Within DFT (PBE), the Cr-Co-Cu compound Cr6CoCu (No. 187) is found to have a cell volume per atom of 12 Å³/atom.
Within PET-MAD-S 1.6 (machine-learned potential), the tin phosphide Sn3P4 (No. 176) is found to have a cell volume per atom of 30 Å³/atom.
Within LAK, the Na-Hg compound NaHg2 (No. 191) is found to have a cell volume per atom of 30 Å³/atom. Measurements on NaHg2 (P6/mmm) find a volume of 23.58 Å³/atom (diffraction).
Within DFT (PBE), the W-Mo compound WMo2 (No. 164) is found to have a cell volume per atom of 16 Å³/atom.
Within MACE-MPA-0 (machine-learned potential), Ti3C2Si (No. 194) is found to have a cell volume per atom of 12 Å³/atom. As measured, it has a volume of 11.89 Å³/atom (diffraction).
Within DFT (PBE), ZrVSi2 (Pmmm) is found to have a cell volume per atom of 16 Å³/atom.
TaReSn2S8 (Pmm2) was studied in DFT-LDA (remark: doubtful: it relaxed to a cell whose proportions differ from the given one's by over 8%), where its cell volume per atom equals 20 Å³/atom.
Within DFT-LDA, scheelite-type HfSiO4 (No. 88) is found to have a cell volume per atom of 9 Å³/atom. Experiment gives HfSiO4 (I41/amd) a volume of 10.73 Å³/atom (diffraction).
Within DFT (r2SCAN), ZrSi3C4 (P3m1) is found to have a cell volume per atom of 12 Å³/atom.
SbF3 (Fm-3m) was studied in DFT (PBE), where its cell volume per atom equals 12 Å³/atom. When SbF3 (Ama2) is measured, the volume is 16.76 Å³/atom (diffraction).
the copper cadmium tin oxide Cu2CdSnO4 (No. 12) ((001)-plane biaxial strain: -1.5%) was studied in MACE-MPA-0 (machine-learned potential), where its cell volume per atom equals 15 Å³/atom.
Within DFT (PBE), Ni6BSi2 (P-62m) (-0.5% biaxial strain in the (0001) plane) is found to have a cell volume per atom of 10 Å³/atom. When unstrained Ni6BSi2 (P-62m) is measured, the volume is 10.38 Å³/atom (diffraction).
Within BLYP, ordered Cd0.2Mg0.8S (No. 160) is found to have a cell volume per atom of 24 Å³/atom.
Within DFT-LDA, Ga7N3As3Bi (No. 160) is found to have a cell volume per atom of 18 Å³/atom.
Na2BiSbO6 (No. 146) was studied in SCAN, where its cell volume per atom equals 13 Å³/atom.
Within rVV10, the rhenium sodium chloride ReNa2Cl6 (No. 148) (remark: not the ground state) is found to have a cell volume per atom of 24 Å³/atom.